First-principles data

* Si₂CGe (P3m1): DFT-PBE unit-cell parameter a 3.466 Å, unit-cell parameter c 5.980 Å, ρ_calc 3.758 g/cm³, mean nearest-neighbour distance 2.053 Å, minimum first-shell distance around Si 1.923 Å, maximum first-shell Si–neighbour separation r_max 2.069 Å
* CoYAs (P6₃/mmc): DFT-PBE unit-cell parameter a 4.012 Å, unit-cell parameter c 15.81 Å
* Ti₃NiLa₂O₁₀ (I4̄m2), +3% isotropic strain within the (110) plane: DFT-PBEsol unit-cell parameter a 3.806 Å, unit-cell parameter c 26.58 Å, ρ_calc 5.527 g/cm³, mean nearest-neighbour distance 1.988 Å, minimum first-shell distance around O 1.831 Å, maximum first-shell O–neighbour separation r_max 1.964 Å
* NiCoFe₂ (P4/mmm): DFT-PBEsol unit-cell parameter a 2.870 Å, unit-cell parameter c 5.328 Å, ρ_calc 8.678 g/cm³, mean nearest-neighbour distance 2.426 Å, minimum first-shell distance around Co 2.424 Å, maximum first-shell Co–neighbour separation r_max 2.870 Å
* Sn3GeO4 (Cm), +2% uniaxial strain along [001]: rev-vdW-DF2 unit-cell parameter a 5.349 Å, b 5.349 Å, unit-cell parameter c 9.650 Å, ρ_calc 5.926 g/cm³, mean nearest-neighbour distance 2.191 Å, minimum first-shell distance around O 2.125 Å
* HfWTi2O8 (P-4m2), +1% biaxial strain in the (110) plane: DFT-PBE unit-cell parameter a 3.925 Å, unit-cell parameter c 9.894 Å, ρ_calc 6.387 g/cm³, mean nearest-neighbour distance 1.986 Å, minimum first-shell distance around Hf 2.034 Å, maximum first-shell Hf–neighbour separation r_max 2.146 Å
* Ag₈Pd₁₂Eu₃P₆ (Fm3̄m): PBE+U unit-cell parameter a 12.72 Å
* Ta3Nb3CN2 (P3m1): DFT-PBEsol unit-cell parameter a 3.102 Å, unit-cell parameter c 14.51 Å, ρ_calc 11.83 g/cm³, mean nearest-neighbour distance 2.162 Å, minimum first-shell distance around Ta 2.149 Å, maximum first-shell Ta–neighbour separation r_max 2.173 Å
* Cu₄AgPt (Pm), +0.5% isotropic strain within the (001) plane: DFT-PBEsol unit-cell parameter a 4.447 Å, b 2.752 Å, unit-cell parameter c 6.389 Å, ρ_calc 11.88 g/cm³, mean nearest-neighbour distance 2.548 Å, minimum first-shell distance around Pt 2.598 Å
* SnSSe (P2/m), +3% strain applied along the [001] axis: PBE+D3(BJ) unit-cell parameter a 5.847 Å, b 3.737 Å, unit-cell parameter c 6.686 Å, ρ_calc 5.222 g/cm³, mean nearest-neighbour distance 2.648 Å, minimum first-shell distance around Se 2.707 Å
* PtMoSi (P-62m), at 3 GPa: DFT-PBEsol unit-cell parameter a 6.729 Å, unit-cell parameter c 3.288 Å, ρ_calc 12.33 g/cm³, mean nearest-neighbour distance 2.517 Å, mean distance d_avg of the 13 nearest atoms from the Pt site 2.836 Å
* HfZr2GeO8 (P-4m2): DFT-PBEsol unit-cell parameter a 3.513 Å, unit-cell parameter c 10.51 Å, ρ_calc 7.194 g/cm³, mean nearest-neighbour distance 2.008 Å
* SnZnPt₂ (F4̄3m), at 16 gigapascals: DFT-PBEsol unit-cell parameter a 6.220 Å, ρ_calc 15.85 g/cm³, mean nearest-neighbour distance 2.693 Å, minimum first-shell distance around Sn 2.693 Å, maximum first-shell Sn–neighbour separation r_max 2.693 Å, volumetric strain -7.733 %
* Mo2Se3Te (P3m1), -0.5% uniaxial strain along [11-20]: PBE+D3(BJ) unit-cell parameter a 3.329 Å, unit-cell parameter c 12.98 Å, ρ_calc 7.438 g/cm³, mean nearest-neighbour distance 2.559 Å, minimum first-shell distance around Te 2.701 Å, maximum first-shell Te–neighbour separation r_max 2.704 Å
* Ge₃Si₃N₈ (P6̄), +3% strain applied along the [0001] axis: DFT-PBEsol unit-cell parameter a 7.787 Å, unit-cell parameter c 3.084 Å, ρ_calc 4.247 g/cm³, mean nearest-neighbour distance 1.772 Å, minimum first-shell distance around Ge 1.829 Å, maximum first-shell Ge–neighbour separation r_max 1.857 Å
* PbMn₂CaO₆ (Amm2): PBE+U unit-cell parameter a 3.767 Å, b 7.529 Å, unit-cell parameter c 8.512 Å
* YLaB₆C₆ (R3m): DFT-PBEsol unit-cell parameter a 6.133 Å, unit-cell parameter c 12.47 Å, ρ_calc 4.473 g/cm³, mean nearest-neighbour distance 1.666 Å, minimum first-shell distance around C 1.516 Å, maximum first-shell C–neighbour separation r_max 1.607 Å
* Ni₂WTiSi₄ (P2/m), at 2 gigapascals: DFT-PBE unit-cell parameter a 4.524 Å, b 3.379 Å, unit-cell parameter c 6.939 Å, ρ_calc 7.223 g/cm³, mean nearest-neighbour distance 2.408 Å, minimum first-shell distance around Ni 2.341 Å
* P (Cmce): PBE+D3(BJ) unit-cell parameter a 3.316 Å, b 10.19 Å, unit-cell parameter c 4.179 Å, ρ_calc 2.916 g/cm³, mean nearest-neighbour distance 2.223 Å; vs experiment: a = 3.32 Å (oC8, on the paper's own axes), density 2.69 g/cm³ (A17, 293 K)
* Tl₂CuSr₂O₆ (Cmce), -2.4% strain applied along the [010] axis: DFT-PBEsol unit-cell parameter a 5.314 Å, b 21.97 Å, unit-cell parameter c 5.356 Å, ρ_calc 7.898 g/cm³, mean nearest-neighbour distance 2.100 Å, minimum first-shell distance around Tl 2.032 Å
* wurtzite AlN, -2.4% strain applied along the [112̄0] axis: DFT-PBEsol unit-cell parameter a 3.112 Å, unit-cell parameter c 5.008 Å, ρ_calc 3.294 g/cm³, mean nearest-neighbour distance 1.879 Å, minimum first-shell distance around N 1.879 Å, maximum first-shell N–neighbour separation r_max 1.900 Å; vs experiment: unstrained AlN (2H, P63mc): density 3.26 g/cm³; unstrained AlN (wurtzite, P63mc): a = 3.112 Å (300 K)
* PtCu2 (I4/mmm): DFT-PBE unit-cell parameter a 2.812 Å, unit-cell parameter c 10.03 Å, ρ_calc 13.49 g/cm³, mean nearest-neighbour distance 2.557 Å
* Ga₂CaP₂ (P6₃/mmc), at 2 gigapascals: DFT-PBE unit-cell parameter a 3.833 Å, unit-cell parameter c 16.36 Å, ρ_calc 3.853 g/cm³, mean nearest-neighbour distance 2.520 Å, minimum first-shell distance around P 2.426 Å, maximum first-shell P–neighbour separation r_max 2.426 Å; vs experiment: Ga2CaP2 (hexagonal, P63/mmc) at ambient pressure: a = 3.824, c = 16.393 Å (single crystal, 200 K), density 3.853 g/cm³ (single crystal, 200 K, X-ray density)
* AlGaN₂ (R3m), 50% unlike-species pairs, R3m ordering: DFT-r2SCAN unit-cell parameter a 3.135 Å, unit-cell parameter c 61.44 Å, ρ_calc 4.751 g/cm³, mean nearest-neighbour distance 1.902 Å
* TiSnPb₂O₆ (Fm3̄m), at 3 gigapascals: DFT-PBEsol unit-cell parameter a 7.948 Å, ρ_calc 8.956 g/cm³, mean nearest-neighbour distance 2.123 Å, minimum first-shell distance around Sn 2.035 Å, maximum first-shell Sn–neighbour separation r_max 2.035 Å, volumetric strain -1.621 %
* Ir₄In₂EuGe₄ (I4̄2m): PBE+U unit-cell parameter a 7.010 Å, unit-cell parameter c 8.813 Å; vs experiment: a = 6.902, c = 8.715 Å
* WIn₂O₆ (P4₂/mnm): DFT-PBE unit-cell parameter a 4.877 Å, unit-cell parameter c 9.648 Å, ρ_calc 7.373 g/cm³, mean nearest-neighbour distance 1.987 Å, minimum first-shell distance around W 1.933 Å, maximum first-shell W–neighbour separation r_max 1.949 Å
* Ge₃Hf₃N₈ (P6̄), at 10 gigapascals: DFT-PBE unit-cell parameter a 8.268 Å, unit-cell parameter c 3.232 Å, ρ_calc 7.511 g/cm³, mean nearest-neighbour distance 1.892 Å, mean distance d_avg of the 4 nearest atoms from the Hf site 2.039 Å
* ReWS₄, freestanding sheet: DFT-PBE unit-cell parameter a 3.154 Å, b 5.548 Å, mean nearest-neighbour distance 2.399 Å, thickness between the outermost atoms 3.271 Å
* AlGaNAs (Pmm2), +0.75% strain applied along the [100] axis: DFT-r2SCAN unit-cell parameter a 3.565 Å, b 3.618 Å, unit-cell parameter c 4.988 Å, ρ_calc 4.791 g/cm³, mean nearest-neighbour distance 2.101 Å, minimum first-shell distance around As 2.350 Å
* ZnCs₃Br₅ (I4/mcm): DFT-r2SCAN unit-cell parameter a 9.690 Å, unit-cell parameter c 15.22 Å, ρ_calc 4.014 g/cm³, mean nearest-neighbour distance 2.966 Å; vs experiment: a = 9.633, c = 15.141 Å (X-ray diffraction)
* ScAl3B2N6 (P3m1), at 8 GPa: DFT-PBE unit-cell parameter a 2.977 Å, unit-cell parameter c 14.68 Å, ρ_calc 3.413 g/cm³, mean nearest-neighbour distance 1.734 Å, minimum first-shell distance around Al 1.834 Å, maximum first-shell Al–neighbour separation r_max 1.891 Å